Crystal, Symmetry, Case, Functional, Remark, Result, measured
orthorhombic Sn2WMoS8, "Pmm2, no. 25", +3% strain applied along the [100] axis, r2SCAN+rVV10, -, "near-Fermi-level density of states (DOS, window half-width ≈ 0.4 eV) 0.284 states/eV per atom", -
monoclinic Sn2Ge2SeTe3, "Cm, no. 8", -, HSE06@PBE, -, calculated band gap 0.65 eV, -
cubic Sr2CaWO6, -, pressurized to 8 GPa, HSE06@PBE, -, calculated band gap 4.75 eV, "Sr2CaWO6 (double perovskite, P21/c) at ambient pressure: band gap 3.51 eV (powder, optical gap quoted from earlier work)"
trigonal Zn2Cl3Br, "P3m1, no. 156", -, LDA, -, enthalpy of formation -1.35 eV atom⁻¹, -
B11 TiCu, -, (100) plane strained biaxially by +0.5%, GGA-PBEsol, -, calculated band gap 0.00 eV, -
orthorhombic Mg10GaAs, "Amm2, no. 38", -, GGA-PBEsol, doubtful, "near-Fermi-level density of states (DOS, window half-width ≈ 0.4 eV) 0.369 states/eV per atom", -
zinc blende BP, "F-43m, no. 216", "uniaxial strain ∥ [111]: +3%, transverse dimensions constant", HSE06@PBE, -, calculated minimum direct energy gap 3.778 eV, "BP (F-43m): smallest direct gap 4.25 eV (film, photo- and electroreflectance)"
trigonal CdHgS2, "P3m1, no. 156", "ε_biax = +2.4% in the (10-10) plane, all other strains zero", GGA-PBE, -, calculated minimum direct energy gap 0.147 eV, -
monoclinic Cd2SSe, "C2/m, no. 12", (100) plane strained biaxially by -1.5%, revPBE+D3(BJ), doubtful: the gap is so narrow that the bands may be crossed or inverted, calculated minimum direct energy gap 0.339 eV, -
orthorhombic BeBrCl, "Pbam, no. 55", -, GLLB-SC, -, electron effective mass 0.62 m_0, -
HfW4NbC6, P3m1, -, optB88-vdW, -, "near-Fermi-level density of states (DOS, window half-width ≈ 0.4 eV) 0.447 states/eV per atom", -
hexagonal CrN, "P63/mmc, no. 194", -, GGA-PBE, doubtful, "near-Fermi-level density of states (DOS, window half-width ≈ 0.2 eV) 0.747 states/eV per atom; avg. Fermi velocity v_F 3.461 10⁵ m/s", -